Calculated properties

Q: What does LDA give for CdGe2I6 (P-3m1, No. 164) (sheared by +0.75% between the [11-20] and [1-100] axes)?
A: The theoretical direct band gap is 1.948 eV.

In the lab, unstrained InGaZnO4 (R-3m) shows a band gap of 3.27 eV (powder, optical gap).
Q: What does HSE06 give for InGaZnO4 (R3m, No. 160) (+1.6% biaxial strain parallel to (0001))?
A: The theoretical direct band gap is 2.761 eV.

Q: What does PBE0 give for ScAlN2 (P3m1, No. 156)?
A: The theoretical direct band gap is 5.395 eV.

Task: estimate the r2SCAN result for Al5Ga3N8 (P-4) (-1.2% biaxial strain in the (100) plane).
Answer: theoretical direct band gap 3.708 eV

Task: estimate the GW (G₀W₀@PBE) result for KH2PO3S (Cm, No. 8).
Answer: theoretical direct band gap 7.442 eV

Task: estimate the HSE06 result for Ga2BAs3 (P3m1, No. 156) (-1% biaxial strain parallel to (0001)).
Answer: theoretical direct band gap 0.651 eV

Task: estimate the GW (G₀W₀@PBE) result for ScGa2AlO6 (Cm, No. 8).
Answer: theoretical direct band gap 4.580 eV

Q: What does LDA give for Al2PAs (P3m1, No. 156)?
A: The theoretical direct band gap is 2.097 eV.

As measured, PbF2 (cubic, Fm-3m) has a band gap of 5.0 eV.
Q: What does PBE give for alpha-PbF2?
A: The theoretical direct band gap is 4.588 eV.

As measured, Ga2O3 (C2/m) has a smallest direct gap of 4.9 eV (β, ARPES).
Q: What does HSE06@PBE give for beta-Ga2O3?
A: The theoretical direct band gap is 4.024 eV.

Q: What does rev-vdW-DF2 give for Sn2Ge2SSe3 (Pm) (+3.6% shear strain between [010] and [001])?
A: The theoretical direct band gap is 0.880 eV.

Experimentally, unstrained CoF2 (P42/mnm) has an ordered moment of 2.57 μB (for Co, at a low temperature).
Q: What does HSE06 give for rutile-type CoF2 (lattice parameters set to MnF2 values)?
A: The theoretical direct band gap is 5.158 eV and the maximum atom-resolved spin moment is 2.693 μB.

In experiments on MgZnO2 (alloy, P63mc), the band gap is 4.5 eV (film).
Task: estimate the HSE06@PBE result for MgZnO2 (R-3m, No. 166) (under biaxial strain of -1.5% in the (0001) plane, other dimensions fixed).
Answer: theoretical direct band gap 5.388 eV

Task: estimate the r2SCAN result for AgCuCl2 (R-3m) (at 8 GPa).
Answer: theoretical direct band gap 0.940 eV

Q: What does PBE0@PBE give for YLuTa2O8 (C2) (+2% uniaxial strain along [010])?
A: The theoretical direct band gap is 6.906 eV.

Task: estimate the HSE06 result for a 2D sheet of W2S3Te.
Answer: theoretical direct band gap 2.060 eV

Measurements on unstrained WS2 (3R, R3m) find a smallest direct gap of 2.06 eV (77 K, A exciton transition energy, exciton binding not added).
Q: What does GFN1-xTB (tight binding) give for 3R-WS2 (R3m) (+3.6% shear strain between [1-100] and [0001])?
A: The theoretical direct band gap is 2.101 eV.

Task: estimate the PBE result for Ca2SiCO6 (R32, No. 155) (under biaxial strain of +2.4% in the (0001) plane, other dimensions fixed).
Answer: theoretical direct band gap 3.708 eV

Q: What does r2SCAN give for GeC5 (P3m1, No. 156)?
A: The theoretical direct band gap is 2.847 eV.

Experiment gives unstrained GaS (phase not stated) a smallest direct gap of 3.05 eV (single crystal, 77 K).
Task: estimate the r2SCAN+D3(BJ) result for GaS (P-6m2, No. 187) (-1.5% biaxial strain parallel to (0001)).
Answer: theoretical direct band gap 2.613 eV

Task: estimate the PW91+U result for a sheet of Cu2WS4 (+4% uniaxial strain in its plane, at right angles to a shortest lattice vector, other dimensions held).
Answer: theoretical direct band gap 1.898 eV

Task: estimate the PBE0@PBE result for CaHfO2S (P4/mmm, No. 123) (at p = 6 GPa).
Answer: theoretical direct band gap 4.826 eV

Measurements on unstrained BiOCl (P4/nmm) find a smallest direct gap of 3.5 eV (298 K, optical absorption).
Task: estimate the HSE06@PBE result for tetragonal BiOCl (P4/nmm, No. 129) (uniaxially strained by +4.5% along [110], zero transverse strain).
Answer: theoretical direct band gap 3.743 eV

Task: estimate the HSE06 result for GaPO4 (P3121, No. 152) (at p = 15 GPa).
Answer: theoretical direct band gap 7.139 eV

Experiment gives GaSe (phase not stated) a smallest direct gap of 2.02 eV (single crystal, 298 K).
Task: estimate the r2SCAN+D3(BJ) result for GaSe (C2/m).
Answer: theoretical direct band gap 1.886 eV

As measured, SnO2 (P42/mnm) has a band gap of 3.5 eV (approximate).
Task: estimate the GW (G₀W₀@PBE) result for SnO2 (P42/nmc, No. 137).
Answer: theoretical direct band gap 2.100 eV

Q: What does PBE give for BaSrTiSnO6 (Pmmm) (at 2.5 GPa)?
A: The theoretical direct band gap is 2.890 eV.

Q: What does HSE06@PBE give for CsLaS2 (R-3m, No. 166) (+2% biaxial strain parallel to (0001))?
A: The theoretical direct band gap is 3.532 eV.

Q: What does HSE06 give for a 2D sheet of HfSSe?
A: The theoretical direct band gap is 1.475 eV.

Measurements on KCl (Fm-3m) find a band gap of 8.2 eV.
Task: estimate the PBE result for sylvite (KCl).
Answer: theoretical direct band gap 5.049 eV

Experimentally, MgZn3O4 (alloy, P63mc) has a band gap of 3.83 eV (film, optical absorption).
Task: estimate the HSE06@PBE result for MgZn3O4 (Cm).
Answer: theoretical direct band gap 3.128 eV

Task: estimate the LDA result for MgPb3O4 (I4mm, No. 107) (+1.5% biaxial strain parallel to (001)).
Answer: theoretical direct band gap 2.015 eV